Ti2Co2Ni (Cmcm) was studied in r2SCAN, where its on-site magnetic moment m_Ni equals -0.04 Bohr magnetons.
Within r2SCAN, orthorhombic Sn5Y (Cmmm) is found to have a Sn–Sn nearest-neighbor distance of 3.19 Å and a shortest Y–Sn bond length of 3.19 Å.
monoclinic CaMnS2O8 (C2/m) was studied in r²SCAN+U, where its C11 equals 74.2 GPa, its C12 equals 32.3 GPa, its C13 equals 29.6 GPa, its C22 equals 152 GPa, its C23 equals 61.2 GPa and its C33 equals 93.4 GPa.
TaNb6Sb (Amm2) was studied in r2SCAN, where its cell volume per atom equals 18.3 Å^3/atom.
Within r2SCAN, monoclinic bismuth scandium oxide (P21/c) is found to have an E(VB) − E(VB−1) of 0.00 eV.
Within r²SCAN+rVV10, anticotunnite caesium sulphide is found to have a pressure derivative of the band gap of 215 meV/GPa, a computed band gap volume deformation potential of -3.53 eV, a computed aV (lowest direct gap) of -4.25 eV and a K of 16.4 GPa. Experimentally, Cs2S (Pnma) has a bulk modulus of 6.7 GPa.
Within r2SCAN, orthorhombic MnEuPO (Pmc21) is found to have a shortest Mn–O bond length of 1.98 Å, a shortest Eu–O bond length of 2.36 Å and a shortest Mn–P bond length of 2.41 Å.
RbZn4As3 (R-3m) was studied in HSE06, where its computed band-gap energy equals 0.63 eV. Experiment gives RbZn4As3 (P4/mmm) a band gap of 0.58 eV (polycrystal, Arrhenius fit of intrinsic resistivity above 595 K).
cubic Cu4PtY (F-43m) was studied in r2SCAN, where its shear elastic modulus equals 49.6 GPa, its Young modulus equals 134 GPa, its Poisson's ratio σ equals 0.35, its mass per unit volume equals 10.4 g/cm^3, its K equals 144 GPa and its universal anisotropy index A^U equals 0.01.
cubic PuAcRb2O6 (Fm-3m) was studied in r²SCAN+U, where its Vzz(Rb) equals 0.00 ×10²¹ V/m², its Vzz(Ac) equals -0.046 ×10²¹ V/m², its Ac quadrupolar asymmetry parameter ηQ equals 0.00, its Vzz(Pu) equals 0.00 ×10²¹ V/m², its Vzz(O) equals 4.84 ×10²¹ V/m² and its O quadrupolar asymmetry parameter ηQ equals 0.00.
KNa2GaI4 (P2/m) was studied in r²SCAN+rVV10, where its computed smallest same-k valence-to-conduction gap with SOC equals 3.21 eV.
triclinic MnZnSiO5 (P-1) was studied in r²SCAN+U, where its formation enthalpy equals -2.24 eV per atom.
Within r²SCAN+rVV10, monoclinic C5H10ErNO8 (P21) (remark: 4f levels left out) is found to have a pressure derivative of the band gap of -69.1 meV/GPa, a computed band gap volume deformation potential of 2.94 eV, a computed aV (lowest direct gap) of 3.05 eV and a K of 42.5 GPa.
trigonal IrMgBiO6 (P-31c) was studied in r²SCAN shifted to the HSE06 gap, where its n∞ equals 4.34, its ion-clamped dielectric constant equals 18.8, its refractive index at a wavelength of 589 nm equals 3.04, its Δn(λ → ∞) equals 2.046, its birefringence (λ = 589 nm) equals 0.666 and its threshold energy for direct absorption of 1 per micrometer equals 0.88 eV.
MoFeP (P21/m) was studied in r2SCAN, where its D(EF) equals 0.53 per eV per atom.
MnIn4SnS8 (R3m) was studied in r2SCAN, where its Vzz(Mn) equals 0.16 ×10²¹ V/m², its Mn quadrupolar asymmetry parameter ηQ equals 0.00, its magnitude of the Mn quadrupole coupling constant equals 1.25 MHz, its frequency of the uppermost Mn NQR line equals 0.374 MHz, its Vzz(Sn) equals -1.31 ×10²¹ V/m² and its Sn quadrupolar asymmetry parameter ηQ equals 0.00.